| Formula | Symmetry | Case | Theory | Remark | Result | expt. |
|---|---|---|---|---|---|---|
| tetragonal Fe1 In1 Sc2 | P4/mmm, no. 123 | (1 1 0) surface, 9.0-Å-thick slab | GGA-PBEsol | doubtful | work function 4.04 eV | - |
| monoclinic Cu2 Ga2 S1 Te3 | C2, no. 5 | - | DFT-LDA | doubtful: it includes the strain energy of another functional's geometry | energy of mixing from CuGaTe2 and CuGaS2 in the I-42d structure 24.40 meV/atom | - |
| tetragonal Al1 In4 P3 Sb2 | I-4m2, no. 119 | - | r2SCAN+D3(BJ) | - | calculated widest gap near the Fermi level 0.695 eV; calculated gap between filled and empty levels 0.695 eV | - |
| tetragonal Ba2 Cu1 Hg1 O4 | P4/mmm, no. 123 | neutral Li interstitial (Li_{i}), 32 atoms/cell | GGA-PBEsol | - | density of states within about 0.4 eV of the Fermi level 0.230 states/eV per atom | - |
| V2Co | I4/mcm | - | r²SCAN | - | density 7.181 g/cm³; mean distance to the nearest neighbour 2.401 Å; lattice constant a 5.625 Å; lattice constant c 4.701 Å; mean distance from V to its 15 nearest neighbours 2.768 Å | - |
| monoclinic ordered PbSe0.5Te0.5 | C2/m, no. 12 | - | HSE | - | calculated band gap 0.96 eV | PbSe0.5Te0.5 (alloy, Fm-3m): band gap 0.3 eV (300 K, optical gap) |
| WC-type NbN | - | Cd incorporated on the Nb sublattice (CdNb), 1 in every 18 substituted | r²SCAN | - | density of states within about 0.4 eV of the Fermi level 0.206 states/eV per atom | - |
| monoclinic Ca3 Mg2 Nb1 O6 | C2, no. 5 | - | r²SCAN | - | volume 11.9 Å³/atom | - |
| rhombohedral ordered CoSe0.75S1.25 | R3, no. 146 | - | GGA-PBEsol | - | volume 14.0 Å³/atom | - |
| monoclinic Hf1 S3 | P2_1/m, no. 11 | Ir incorporated on the Hf sublattice (IrHf), with 25% iridium | DD-PBE0 | - | calculated gap between filled and empty levels 1.001 eV; net spin moment of the cell 1 μB; largest spin moment on one atom 0.384 μB | - |
| monoclinic Se3 Zr1 | P2_1/m, no. 11 | Si incorporated on the Se sublattice (SiSe) (site 2 of 3), 1 in every 24 substituted | HSE | - | calculated gap between filled and empty levels 0.000 eV | - |
| Ta2NbMoCo8 | P3m1 | neutral Co vacancy (site 3 of 4), 36-atom cell, from the pure elements | GGA-PBEsol | - | formation energy 2.28 eV | - |
| monoclinic Fe3 S4 V2 | Cm, no. 8 | - | r²SCAN | doubtful: it includes the strain energy of another functional's geometry | energy of mixing from V5S4 and Fe5S4 in the I4/m structure -32.00 meV/atom | - |
| Sn2Ge3SeTe4 | Imm2 | - | GGA-PBEsol | - | lattice constant a 4.211 Å; lattice constant b 5.998 Å; lattice constant c 21.50 Å; density 6.389 g/cm³; mean distance to the nearest neighbour 2.880 Å; shortest distance between two atoms 2.711 Å | - |
| BeCdGe2As4 | I-4 | neutral Li interstitial, 32-atom cell | GGA-PBEsol | - | calculated gap between filled and empty levels 0.000 eV | - |
| Ag1 Ti1 Zr1 | - | (101)-oriented slab, ~10 Å thick, outermost Ag replaced by Li | optB88-vdW | - | net magnetic moment 0.08 μB/atom | - |